Calculated properties

## Ti4V (I4/m)
r2SCAN results
density of states N(E) averaged over approximately E_F ± 0.2 eV: 1.871 states/eV per atom

## Pt2CuLi (Fm-3m)
HSE06 results
lowest zone-centre optic mode frequency (negative when imaginary): 120.2 cm^-1

## SnS2 (P21)
PBEsol results
lowest zone-centre optic mode frequency (negative when imaginary): 32.19 cm^-1

## SrLa2Se3 (P-3m1)
r2SCAN results
remark: doubtful
ρλ perpendicular to the c-axis: 23.18 10⁻¹⁶ Ω m²

## CuLaSb (P63mc), using the LaPtSb cell parameters
rSCAN results
density of states N(E) averaged over approximately E_F ± 0.2 eV: 0.861 states/eV per atom

## Sr3OS2 (P-3m1)
SevenNet-0 (machine-learned potential) results
mean atomic volume: 24.2 Å³ per atom

## In2ZnTi3 (P4/mmm)
PBEsol results
calculated energy band gap: 0.00 eV

## C15 V2Ta, under biaxial strain of +1.6% in the (111) plane
LDA results
mean atomic volume: 14.4 Å³ per atom
lab value: unstrained V2Ta (Fd-3m): volume = 15.29 Å³/atom (diffraction)